With DFT-r2SCAN, we obtain for Sr2Bi2O2Se3 in C2/m, #12 a theoretical E_g^dir (with SOC) of 1.06 eV.

Calculations on La6TeO12 in R-3, #148 with DFT-r2SCAN yield a theoretical E_g^dir (with SOC) of 3.71 eV.

With r²SCAN+rVV10, we obtain for AgCuInGaTe4 in I-4 a theoretical E_g^dir (with SOC) of 0.40 eV.

With r²SCAN+rVV10, we obtain for Ba2Bi2O2Te3 in C2/m, #12 a theoretical E_g^dir (with SOC) of 0.83 eV.

With r²SCAN+rVV10, we obtain for InSbSe in Cm, #8 a theoretical E_g^dir (with SOC) of 1.50 eV.

Calculations on YBiV2O8 in I-4m2, #119 with DFT-r2SCAN yield a theoretical E_g^dir (with SOC) of 3.12 eV. In experiments on Bi0.5Y0.5VO4 (alloy, I41/amd), the band gap is 2.7 eV (diffuse reflectance onset).

With DFT-r2SCAN, we obtain for AgSnO(PO4) in C2/c a theoretical E_g^dir (with SOC) of 2.00 eV.

Calculations on molybdomenite (PbSeO3) with DFT-r2SCAN yield a theoretical E_g^dir (with SOC) of 3.15 eV. Experimentally, PbSeO3 (P21/m) has a band gap of 3.17 eV.

Calculations on 2H-AuAlO2 in P63/mmc with DFT-r2SCAN yield a theoretical E_g^dir (with SOC) of 1.88 eV.

With DFT-r2SCAN, we obtain for Na5AuP2 in P63/mmc, #194 a theoretical E_g^dir (with SOC) of 0.88 eV.

Calculations on Ag2HgSiSe2S2 in Fmm2 with DFT-r2SCAN yield a theoretical E_g^dir (with SOC) of 0.66 eV.

With DFT-r2SCAN, we obtain for Mg2Ta2O7 in P-1, #2 a theoretical E_g^dir (with SOC) of 4.59 eV.

Calculations on YTa7O19 in P-6c2, #188 with DFT-r2SCAN yield a theoretical E_g^dir (with SOC) of 3.69 eV.

With DFT-r2SCAN, we obtain for Tl2MoO4 in C2, #5 a theoretical E_g^dir (with SOC) of 3.50 eV.

Calculations on TlPd3O4 in Fm-3m, #225 with DFT-r2SCAN yield a theoretical E_g^dir (with SOC) of 1.20 eV.

With DFT-r2SCAN, we obtain for Ga2SnO4 in Ama2, #40 a theoretical E_g^dir (with SOC) of 3.52 eV.

Calculations on ScSbO4 in Cmmm, #65 with DFT-r2SCAN yield a theoretical E_g^dir (with SOC) of 2.35 eV.

With DFT-r2SCAN, we obtain for LaSnSbO6 in P312, #149 a theoretical E_g^dir (with SOC) of 4.13 eV.

Calculations on Sb2O(SO4)2 in P41212, #92 with DFT-r2SCAN yield a theoretical E_g^dir (with SOC) of 4.83 eV.

Calculations on BiZnO3 in R3, #146 with DFT-r2SCAN yield a theoretical E_g^dir (with SOC) of 1.45 eV.

With r²SCAN+rVV10, we obtain for ordered Mg0.5Cd0.5Te in Amm2, #38 a theoretical E_g^dir (with SOC) of 1.65 eV.

Calculations on Zn2SnGeP4 in I-4, #82 with DFT-r2SCAN yield a theoretical E_g^dir (with SOC) of 1.52 eV.

Calculations on Cs2Rb3KI6 in C2/m, #12 with r²SCAN+rVV10 yield a theoretical E_g^dir (with SOC) of 4.10 eV.

Calculations on MgTa2O6 in Pmn21 with DFT-r2SCAN yield a theoretical E_g^dir (with SOC) of 3.64 eV. In experiments on MgTa2O6 (P42/mnm), the optical gap is 4.28 eV (at an unstated temperature, from the absorption edge in transmission, on a single crystal).

With r²SCAN+rVV10, we obtain for TeO3 in C2/m, #12 a theoretical E_g^dir (with SOC) of 3.05 eV.

With DFT-r2SCAN, we obtain for CuCoPtS4 in Imma a theoretical E_g^dir (with SOC) of 1.03 eV.

With DFT-r2SCAN, we obtain for BiAsO4 in P21/c a theoretical E_g^dir (with SOC) of 3.59 eV.

Calculations on MgHg2Se2S in Cmc21, #36 with r²SCAN+rVV10 yield a theoretical E_g^dir (with SOC) of 0.71 eV.

With r²SCAN+rVV10, we obtain for paraelectric SbSI a theoretical E_g^dir (with SOC) of 1.78 eV. Measurements on SbSI (Pnma) find a smallest direct gap of 1.88 eV (paraelectric, along c, 298 K, E parallel to c, absorption edge).

Calculations on 6H-CdI2 in P3m1, #156 with r²SCAN+rVV10 yield a theoretical E_g^dir (with SOC) of 2.65 eV. Measurements on CdI2 (P63mc) find a smallest direct gap of 3.8 eV (at an unstated temperature, by optical reflectivity, on a single crystal).

Calculations on Ga4SnO7 in Pmn21, #31 with DFT-r2SCAN yield a theoretical E_g^dir (with SOC) of 3.50 eV.

With r²SCAN+rVV10, we obtain for Sn2P2S6 in Pc, #7 a theoretical E_g^dir (with SOC) of 2.24 eV.